Simulation summary

Task: estimate the GGA-PBEsol result for CoMn3Te4 (P-3m1) (remark: not the ground state).
Answer: magnetic moment per atom 1.34 Bohr magnetons per atom

Task: estimate the DFT-LDA result for MnSiF6 (P4/mmm) (in the MgSiF6 lattice).
Answer: magnetic moment per atom 0.57 Bohr magnetons per atom

Q: What does TPSS give for VO2 (I4/mmm) (spin-polarized, FM)?
A: The magnetic moment per atom is 0.33 Bohr magnetons per atom.

Task: estimate the AM05 result for Sr2FeNiO6 (P4/mmm) (+3.38% shear strain between [001] and [100]) (remark: doubtful).
Answer: magnetic moment per atom 0.43 Bohr magnetons per atom
Experimentally, unstrained SrFe0.5Ni0.5O3 (alloy, Pm-3m) has a saturation moment per atom of 0.36 μB (5 K, SQUID magnetometry).

Q: What does rSCAN give for Ti2Mo2CN3 (P3m1) (remark: doubtful)?
A: The magnetic moment per atom is 0.19 Bohr magnetons per atom.

Task: estimate the r²SCAN result for AuFeHf2F11 (C2/m).
Answer: magnetic moment per atom 0.27 Bohr magnetons per atom

Task: estimate the vdW-DF-cx result for Hf3VO8 (Pmmm).
Answer: magnetic moment per atom 0.08 Bohr magnetons per atom

Task: estimate the HSE result for perovskite RbMnF3.
Answer: magnetic moment per atom 0.00 Bohr magnetons per atom

Task: estimate the GGA-PBEsol result for La2CoSiO6 (P4/mmm).
Answer: magnetic moment per atom 0.15 Bohr magnetons per atom

Task: estimate the BLYP result for Ag2GaFeTe4 (I-4).
Answer: magnetic moment per atom 0.44 Bohr magnetons per atom

Task: estimate the GGA-PBEsol result for Co2Ag (P4/mmm).
Answer: magnetic moment per atom 1.22 Bohr magnetons per atom

Task: estimate the r²SCAN result for Nb4CrN5 (C2/m).
Answer: magnetic moment per atom 0.25 Bohr magnetons per atom

Task: estimate the vdW-DF-cx result for TiCr3O6 (R3).
Answer: magnetic moment per atom 0.20 Bohr magnetons per atom

Q: What does r²SCAN give for Pb2TiRuO6 (I4/m) (+0.8% [001] uniaxial strain)?
A: The magnetic moment per atom is 0.20 Bohr magnetons per atom.

Task: estimate the DFT-LDA result for Cr2AlBi (P21) (+2% biaxial strain in the (001) plane).
Answer: magnetic moment per atom 0.47 Bohr magnetons per atom

Q: What does GGA-PBE give for Cu3MnSb2 (P4mm)?
A: The magnetic moment per atom is 0.63 Bohr magnetons per atom.

Q: What does GGA-PBEsol give for Bi2RuFeO6 (R3) ((0001) biaxial strain, ε∥ = -3.6%, ε⊥ = 0)?
A: The magnetic moment per atom is 0.37 Bohr magnetons per atom.

Task: estimate the r²SCAN result for triclinic CuWO4 (P-1).
Answer: magnetic moment per atom 0.17 Bohr magnetons per atom

Task: estimate the DFT-LDA result for SrYCoO4 (Cmmm) (Amm2 configuration, 67% heteroatomic pairs).
Answer: magnetic moment per atom 0.08 Bohr magnetons per atom

Q: What does rev-vdW-DF2 give for Ba2NiB6O12 (R-3)?
A: The magnetic moment per atom is 0.10 Bohr magnetons per atom.

Q: What does GGA-PBE give for γ-Ni (spin-polarized, FM)?
A: The magnetic moment per atom is 0.62 Bohr magnetons per atom.
In experiments on Ni (fcc, Fm-3m), the saturation moment per atom is 0.6 μB.

Task: estimate the r²SCAN+rVV10 result for corundum V2O3 (R-3c) (+1.2% [0001] uniaxial strain).
Answer: magnetic moment per atom 0.52 Bohr magnetons per atom

Task: estimate the GGA-PBEsol result for ZrVS2Se2 (P-3m1).
Answer: magnetic moment per atom 0.18 Bohr magnetons per atom

Task: estimate the PBE+U result for MgCuO2 (Pmn21).
Answer: magnetic moment per atom 0.25 Bohr magnetons per atom

Task: estimate the PBE+U result for Na4Cr3Fe3O12 (F222).
Answer: magnetic moment per atom 1.00 Bohr magnetons per atom

Q: What does GGA-PBEsol give for Mn2Co2N (Cmmm) (+0.5% [100] uniaxial strain)?
A: The magnetic moment per atom is 1.40 Bohr magnetons per atom.

Task: estimate the HSE result for zinc-blende MnSe (F-43m) (remark: not the ground state).
Answer: magnetic moment per atom 2.50 Bohr magnetons per atom

Q: What does GGA-PBEsol give for GdAgGe (P-62m) (+0.8% biaxial strain in the (0001) plane)?
A: The magnetic moment per atom is 2.35 Bohr magnetons per atom.

Task: estimate the GGA-PBE result for TiCrC (P3m1) (in the TiWC lattice).
Answer: magnetic moment per atom 0.27 Bohr magnetons per atom

Q: What does rev-vdW-DF2+U give for Ba2FeTaO6 (P4/mmm) (biaxial ε∥ = -2%, (001) plane) (remark: not the ground state)?
A: The magnetic moment per atom is 0.50 Bohr magnetons per atom.

Task: estimate the GGA-PBE result for ScFeNiSi3 (I4/mmm).
Answer: magnetic moment per atom 0.00 Bohr magnetons per atom

Q: What does GGA-PBEsol give for Co2OS (P3m1)?
A: The magnetic moment per atom is 0.45 Bohr magnetons per atom.